Calculated properties

We ran MACE-MPA-0 (machine-learned potential) on AlGaCu₂O₄ (No. 164) (+3.6% (10-10) biaxial strain) and found that its lowest zone-centre optic mode frequency (negative when imaginary) is 66.94 cm^-1.
When InP (P63/mmc) is calculated with GFN1-xTB (tight binding), the isotropic shear modulus μ (Hill approximation) is 41.28 GPa, the modulus of elasticity (Hill average) is 107.6 GPa and the total energy per atom referenced to the wurtzite (B4) structure is 95.81 meV/atom. When InP (F-43m) is measured, the shear modulus is 34.3 GPa (isotropic average of measured elastic constants) and the Young's modulus is 95 GPa (polycrystal).
We ran DFT-LDA on NiVP (No. 216) (+2.4% shear, axes [001] and [110]) and found that its DOS within ~0.2 eV of EF is 0.891 states/eV per atom, its ⟨vF⟩ is 1.776 10⁵ m/s, its spin polarisation of the electronic states near the Fermi level is 57.01 % and its maximum spin magnetic moment on a single atom is 1.427 μB.
When AlInCu₂O₄ (No. 164) (-0.8% (0001) biaxial strain) is calculated with RPBE (remark: doubtful), the directional harmonic mean hole mass ⟨1/mh*⟩⁻¹ is 3.412 m0.
We ran optB88-vdW on PtHfSe₃Te (No. 156) (-2% (0001) biaxial strain) and found that its atomic volume is 25.3 Å3/atom.
We ran DFT (PBE) on YScTa2O8 (P2) (+1.6% uniaxial strain along [010], other dimensions held) (remark: doubtful) and found that its directional harmonic mean hole mass ⟨1/mh*⟩⁻¹ is 2.897 m0.
When W₂S₃Se (No. 26) is calculated with DFT-LDA, the calculated min. direct gap is 1.372 eV.
When ScInO₃ (No. 12) (at the lattice parameters of InGaO₃) is calculated with DFT-LDA, the conduction-band effective mass is 0.45 m0.
When Ba2TiNbO6 (P4/mmm) (on the lattice of Ba2HfNbO6) is calculated with DFT (PBEsol), the DOS within ~0.2 eV of EF is 0.224 states/eV per atom.
When RuTiCa₂O₆ (No. 123) is calculated with r2SCAN meta-GGA (remark: doubtful), the maximum spin magnetic moment on a single atom is 1.095 μB.
We ran DFT (PBEsol) on InGaAl2N4 (P-42m) and found that its enthalpy of formation is -0.86 eV per atom.
When WGeSiO₆ (No. 3) is calculated with MACE-MPA-0 (machine-learned potential), the atomic volume is 17.5 Å3/atom.
We ran DFT (PBEsol) on W₂NbC₃ (No. 187) (P3m1 configuration, 33% heteroatomic pairs) and found that its enthalpy of formation is -0.07 eV per atom.
When MnNaSb (No. 129) (uniaxial strain ε = -1% along [110]) is calculated with DFT (PBEsol), the average lateral strain is 0.262 %.
We ran DFT (PBEsol) on CrRb₃H₆ (No. 139) and found that its enthalpy of formation is -0.13 eV per atom.
When BiAgSeCl₂ (No. 63) is calculated with rev-vdW-DF2, the crystal density is 6.110 g cm⁻³, the nearest-neighbor distance averaged over all atoms is 2.729 angstrom, the lattice parameter a is 4.091 angstrom, the b is 13.95 angstrom, the cell length c is 8.890 angstrom and the average nearest-neighbor distance at the 4-coordinate Se site is 2.660 angstrom.
We ran PBE0@PBE on hexagonal YAlO3 (P63/mmc) (+4.5% biaxial strain in the (11-20) plane, other dimensions held) and found that its calculated min. direct gap is 5.695 eV.
When Ni₂MnSi (No. 225) is calculated with r2SCAN meta-GGA, the atomic volume is 11.4 Å3/atom.
We ran DFT (PBE) on SnGeSi₂O₈ (No. 35) (uniaxial strain ε = -3% along [100]) and found that its uniaxial stress (tension positive) is -13.26 GPa.
When SnInMgAu₂ (No. 187) is calculated with DFT (PBEsol), the crystal density is 9.829 g cm⁻³, the nearest-neighbor distance averaged over all atoms is 2.756 angstrom, the lattice parameter a is 4.401 angstrom, the cell length c is 13.13 angstrom and the average nearest-neighbor distance at the 7-coordinate Mg site is 2.901 angstrom.
We ran SevenNet-l3i5 (machine-learned potential) on PZT 50/50 (No. 38) and found that its lowest zone-centre optic mode frequency (negative when imaginary) is 19.33 cm^-1.
We ran WC on PbCsI₂Br (No. 123) (remark: doubtful: it includes the strain energy of another functional's geometry) and found that its total-energy difference E − E_Pmmm is 2.15 meV/atom.
We ran DFT (PBEsol) on Nb₂CrCN₂ (No. 71) (+3.6% (001) biaxial strain) and found that its net spin moment is 0.34 μB/atom.
When Co4GeSi3 (R3) (+1.5% biaxial strain in the (0001) plane) is calculated with DFT (PBE), the strain energy Es is 5.602 meV/atom and the mean in-plane stress (negative in compression) is 5.279 GPa.
When rock salt titanium nitride is calculated with PET-OMAD-S (machine-learned potential), the enthalpy of formation is -1.97 eV per atom. Experiment gives TiN (Fm-3m) a formation enthalpy of -338 kJ/mol (rock-salt (B1), 293 K).
When NbTaCN (No. 156) (-2.4% (11-20) biaxial strain) is calculated with PET-OMat-S (machine-learned potential), the strain energy Es is 12.13 meV/atom and the mean in-plane stress (negative in compression) is -5.584 GPa.
We ran DFT-LDA on NbMoS3Se (P3m1) and found that its DOS within ~0.4 eV of EF is 0.364 states/eV per atom.
We ran PBE+D3(BJ) on SbNbF8 (C2/m) and found that its average nearest-neighbor distance at the 6-coordinate Nb site is 1.957 angstrom.
When 8H-zinc sulfide (-1.6% (0001) biaxial strain) is calculated with DFT-LDA, the directional harmonic mean hole mass ⟨1/mh*⟩⁻¹ is 0.418 m0. In experiments on unstrained ZnS (phase not stated), the hole mass is 0.59 m_e.
When NiCo₂FeB₂ (No. 8) is calculated with BLYP, the net spin moment is 0.62 μB/atom.
We ran DFT (PBE) on SnCuAg₂ (No. 6) (uniaxial strain ε = +0.8% along [010]) and found that its lattice parameter a is 5.982 angstrom, its b is 4.720 angstrom, its cell length c is 10.17 angstrom, its crystal density is 9.208 g cm⁻³, its nearest-neighbor distance averaged over all atoms is 2.833 angstrom and its shortest Ag–neighbor distance in the first coordination shell is 2.785 angstrom.
We ran DFT (PBEsol) on MnIr3 (Cmcm) and found that its net spin moment is 0.00 μB/atom.